M05 predicts that orthorhombic Br4ClILa2 [Amm2] (applied [010]–[100] shear of +3.6%) has a calculated energy gap of 4.35 eV.

PBE0 predicts that orthorhombic AgAlO2S2Zn2 [Fmm2] has a calculated energy gap of 1.93 eV.

DD-RSH-CAM predicts that monoclinic GaInMg4N8Sb2 [Pm] has a calculated energy gap of 2.92 eV.

HISS gives monoclinic CTaTi [Cm] (in the unit cell of TaVC) a calculated energy gap of 0.00 eV.

DFT (PBEsol) gives triclinic AgBrCl3Ga [P1] (+2% strain along the [100] axis, no transverse cell relaxation) a calculated energy gap of 3.00 eV.

HSE06 hybrid DFT gives orthorhombic Fe3GaIn2Ir3Ti3 [Imm2] a calculated energy gap of 1.13 eV.

SOGGA11-X predicts that MgZnSe2 [R3m] (-3% biaxial strain in the (0001) plane) has a calculated energy gap of 4.69 eV.

optPBE-vdW gives CuAu-ordered GaAlAs2 [P-4m2] (-2.25% biaxial strain in the (100) plane) a calculated energy gap of 0.75 eV.

DD-r²SCANH gives tetragonal Al2N3Sc [I-4m2] a calculated energy gap of 4.14 eV.

DFT (PBEsol) gives TaGaF6 [Fm-3m] a calculated energy gap of 3.84 eV.

evGW0@PBEsol gives orthorhombic SbF3 (antimony(III) fluoride) [Cmcm] a calculated energy gap of 6.19 eV. When SbF3 (Ama2) is measured, the optical gap is 4.3 eV (UV-vis-NIR absorption edge).

HSE06 hybrid DFT predicts that monoclinic Br3ClH3I2Li3 [Cm] (+1% (001) biaxial strain, out-of-plane dimension fixed) has a calculated energy gap of 5.16 eV.